PET-OMAD-S (machine-learned potential) run on BaSrBi2Sb2 [Cm] finished: atomic volume = 35.2 Å^3/atom
DFT-HSE06 run on SbGaS2Te [Imm2] finished: calculated electronic band gap = 0.40 eV
r²SCAN+D3(BJ) run on gallium nitride (GaN) finished: atomic volume = 11.3 Å^3/atom [measured: volume 11.52 Å³/atom (diffraction)]
DFT-PBE run on HfSiC2 [P-4m2] finished: atomic volume = 13.3 Å^3/atom
DFT-r2SCAN run on yttrium scandium aluminum nitride (YScAlN3) [Cm], +2% [010] uniaxial strain finished: harmonic average of the effective mass of holes over crystal directions = 0.434 m_e, strain energy = 3.898 meV per atom, σ (uniaxial, tension positive) = 5.435 GPa
RPBE run on RuCoIrNiSi8 [Pmm2] finished: DOS within ~0.4 eV of EF = 0.354 states/eV per atom
PET-OMAD-S (machine-learned potential) run on hcp Fe (remark: without LO-TO splitting) finished: highest optical phonon frequency at Γ = 295 cm⁻¹
PBE+D3(BJ) run on Fe4SeTe3 [P4mm] finished: DOS within ~0.2 eV of EF = 0.653 states/eV per atom, spin polarization ratio near the Fermi energy = 22.66 %, maximum site-projected spin moment = 1.970 Bohr magnetons
DFT-PBEsol run on As2S3, free-standing 2D crystal finished: min. optical phonon freq. at Γ (imag. as negative) = 18.71 cm⁻¹
DFT-PBEsol run on Ga2Al3P2As3 [R3m], +3% [1-100] uniaxial strain finished: atomic volume = 22.1 Å^3/atom
DFT-PBEsol run on magnesium cadmium zinc sulfide (MgCdZnS3) [P3m1] (remark: without LO-TO splitting) finished: highest optical phonon frequency at Γ = 369 cm⁻¹
DFT-PBE run on zirconium vanadium lead silicide (Zr2V3Pb3Si) [P-62m] finished: formation energy per atom = 0.10 eV atom⁻¹
PW91 run on TiC2O6 [C222] finished: atomic volume = 11.7 Å^3/atom
PET-OMAD-S (machine-learned potential) run on NaCO2 [P2_1/c], -1% [010] uniaxial strain finished: atomic volume = 11.9 Å^3/atom [measured: unstrained NaCO2 (P21/c): volume 11.71 Å³/atom (140 K, diffraction)]
DFT-HSE06 run on mercury telluride (HgTe) [P3_221], -0.5% isotropic strain within the (0001) plane finished: calculated electronic band gap = 1.12 eV [measured: unstrained HgTe (F-43m): band gap 0.0 eV (300 K)]
DFT-PBE run on SiGe [P3m1] finished: formation energy per atom = 0.04 eV atom⁻¹
DFT (LDA) run on CsRb3Cl2Br2 [I4/mmm] finished: atomic volume = 36.5 Å^3/atom
revPBE run on Al3P2As [Imm2] (remark: doubtful) finished: electron band mass = 0.33 m_e
HSE03 run on Ga3PAs2 [Imm2] finished: calculated electronic band gap = 1.30 eV
rev-vdW-DF2 run on CoCl2 [C2/m], on the lattice of FeCl2 finished: net magnetic moment μ = 0.00 Bohr magnetons per atom
DFT-PBE run on vanadium rhenium selenide (VReSe4), free-standing 2D crystal finished: electron band mass = 0.60 m_e
PET-OMAD-S (machine-learned potential) run on Cu3Se2Te [P3m1], +2% isotropic strain within the (0001) plane finished: strain energy = 6.115 meV per atom, direction-averaged in-plane stress σip (positive for tension) = 2.378 GPa
DFT-HSE06 run on vanadium chromium chloride (VCrCl6), free-standing 2D crystal, uniaxial ΔL/L0 = -1% along the in-plane direction orthogonal to a shortest lattice vector (remark: doubtful: the cells may differ in a second way, such as a distortion that only some of them made, so their differences needn't come from the stated change) finished: calculated electronic band gap = 2.88 eV
DFT-PBE run on magnesium cobalt tin sulfide (MgCo2Sn2S2) [C2/m], -3% isotropic strain within the (001) plane finished: d_max from Sn to its first coordination shell = 3.109 Å, strain along the (001) plane normal = 3.007 %